TlHF2 (space group R-3m) (+1% uniaxial strain along [0001], other dimensions held) was studied in GGA-PBEsol (remark: without LO-TO splitting), where its top zone-centre optical mode equals 1433 cm⁻¹.

Within r2SCAN+D3(BJ), KRbAl2S4 (space group Pm) (remark: doubtful: it relaxed to a cell whose proportions differ from the given one's by over 8%) is found to have a volume per atom of 28.2 Å^3/atom.

Within r²SCAN, tetragonal PbTiO3 (space group P4mm) (-1% biaxial strain in the (110) plane) is found to have a unit-cell parameter a of 3.832 angstrom, a unit-cell edge length c of 4.441 angstrom, a D_calc of 7.716 g/cm3, a mean nearest-neighbour (NN) spacing of 1.981 angstrom, a shortest Pb–X distance (X in the first shell) of 2.479 angstrom and a distance from lead to the furthest atom in its first coordination sphere of 2.812 angstrom. Experimentally, unstrained PbTiO3 (macedonite, tetragonal, P4mm) has a density of 7.82 g/cm³ (natural mineral). Experimentally, unstrained PbTiO3 (P4mm) has a = 3.895, c = 4.171 Å (90 K, diffraction).

BaZnCd (space group C2/m) was studied in HISS, where its mean density of states in a window of roughly ±0.2 eV centred on EF equals 0.473 states/eV per atom.